Lattice constant a: calculated and measured

chalcopyrite CuTlS2 (I-42d)
- calculated, DFT-r2SCAN: 5.623 Å
- experiment: 5.58 Å (chalcopyrite, 298 K)
- experiment: 5.591 Å (diffraction)

TlBi2 (P6/mmm)
- calculated, DFT-PBEsol: 5.591 Å
- calculated, DFT-r2SCAN: 5.694 Å
- calculated, DFT-PBE: 5.739 Å
- experiment: 5.68 Å (hexagonal AlB2-type, powder XRD)

CsB3H3 (Fm-3m)
- calculated, DFT-PBEsol: 9.43 Å
- calculated, DFT-r2SCAN: 9.564 Å
- experiment: 9.564 Å (crystal structure determination)

LaRhSi3 (I4mm)
- calculated, DFT-PBEsol: 4.239 Å
- calculated, DFT-PBE: 4.284 Å
- calculated, DFT-r2SCAN: 4.272 Å
- experiment: 4.269 Å (BaNiSn3 type, powder x-ray diffraction)
- experiment: 4.269 Å (BaNiSn3-type tetragonal, 300 K, powder X-ray diffraction)